First-principles data

Ba3Zr2S7 in Cmcm was studied in r2SCAN+rVV10, where its shear modulus equals 35 GPa and its Young's modulus equals 88 GPa. Experimentally, Ba3Zr2S7 (P42/mnm) has a Young's modulus of 69 GPa (nanoindentation of a single crystal).
Within DFT-HSE06, Ba3Al3TaSi2O14 in P321 is found to have a calculated least direct gap of 6.26 eV, a calculated band gap with spin-orbit coupling of 6.15 eV, a density of 4.97 g/cm³ and an energy above competing phases of -8 meV/atom.